According to PW91, Sr2Pd2In [C2/c] has a N(E) within ~0.4 eV of E_F of 0.486 states/eV per atom.
According to DFT-PBE, Cu substituting for Co in PdCoSi4 [P4/mmm] (25% Cu) has a N(E) within ~0.4 eV of E_F of 0.297 states/eV per atom.
According to DFT-PBEsol, a (11-20)-oriented surface of AgIn [P-6m2] (11.1 Å thick) has a surface energy of 0.6 J/m².
According to DFT-HSE06, a (11-20)-oriented surface of bismuth arsenide [R3m] (16.7 Å thick) (remark: doubtful: the k-points may have missed a band edge, or a crossing of bands) has a calculated E_g of 0.4 eV.
At the DFT-PBEsol level, Si substituting for Ge (site 7 of 7) in SnGe7 [Cm] (1 in 28) shows an a-axis length of 15.15 Å, a cell length b of 4.083 Å, a unit-cell edge length c of 7.085 Å, an average bond length at the dopant site (4 nearest neighbors) of 2.445 Å and a relative change in volume per atom of -0.492 %.
At the DFT-PBEsol level, C on the N site (site 2 of 4) in Hf3Nb5N8 [Pmm2] (1 out of 16) shows an a-axis length of 3.023 Å, a cell length b of 10.92 Å, a unit-cell edge length c of 5.244 Å, an average bond length at the dopant site (6 nearest neighbors) of 2.211 Å and a relative change in volume per atom of 0.318 %.
At the DFT-PBE level, F on the O site (next to 3 Mg and 3 Zn) in Mg3ZnO4 [P21/m] (1 out of 16) shows a substitution energy E_sub of 1.2 eV.
In experiments on Ca4Al6O13 (I-43m), the volume is 15.12 Å³/atom (diffraction). At the SevenNet-l3i5 (machine-learned potential) level, sodalite-type C4A3 shows a volume of 15 Å3/atom.
According to PBE+D3, CdAl [R-3m] has a volume of 19 Å3/atom.
As measured, MoTe2 (P63/mmc) has an ionisation energy of 4.9 eV ((0001) face, photoemission). According to PBE0@PBE, a sheet of hexagonal molybdenum(IV) telluride (2 ML) has an E_vac − E_VBM of 5.3 eV.
According to DFT-PBE, Hf2SnGeSi4O16 [P-4m2] has a density of 5.914 g cm⁻³, a nearest-neighbor distance averaged over all atoms of 1.716 Å, an a-axis length of 6.526 Å, a unit-cell edge length c of 6.043 Å, an average distance d_avg from Sn to the 8 nearest atoms of 2.197 Å and an average distance d_avg from Ge to the 8 nearest atoms of 2.157 Å.
Experiment gives RbScO2 (P63/mmc) a volume of 14.63 Å³/atom (diffraction). According to DFT (LDA), RbScO2 [R-3m] has a volume of 14 Å3/atom.